First-principles data

## BaSi2 (P6/mmm)
DFT-PBEsol results
volume per atom: 24.3 A^3/atom
experiment: volume = 26.87 Å³/atom (diffraction)

## GeSi2N4 (P21/m)
DFT-HSE06 results
computed smallest valence-to-conduction band gap at the same k-point: 5.277 eV

## L10 FeNi (P4/mmm), (110)-oriented surface, 5.2 Å film
DFT-PBEsol results
DOS within ~0.2 eV of EF: 0.980 states/eV per atom
electron spin polarization in an energy window around EF: -64.07 %
max. atomic spin moment ms: 2.874 Bohr magnetons

## NiSi (Pmmn), (100)-oriented surface, 5.9 Å film
DFT-r2SCAN results
remark: doubtful: it includes the strain energy of another functional's geometry
surface energy γ: 1.62 J m-2

## α-TiO (C2/m), (100)-oriented surface, 14.1 Å film
rev-vdW-DF2 results
DOS within ~0.2 eV of EF: 0.485 states/eV per atom

## As2Si3O9 (P63/m), neutral arsenic vacancy, 28-atom cell
PBE+D3(BJ) results
net μ_spin per cell: 3.001 Bohr magnetons
max. atomic spin moment ms: 0.741 Bohr magnetons

## GaBP2 (Pmc21)
revPBE results
remark: doubtful: the gap is so narrow that the bands may be inverted
electron effective mass: 0.32 m_e

## rutile SnO2 (P42/mnm), Al substituting for Sn, 1 in 8
DFT-r2SCAN results
remark: doubtful
substitution energy E_sub: -1.09 eV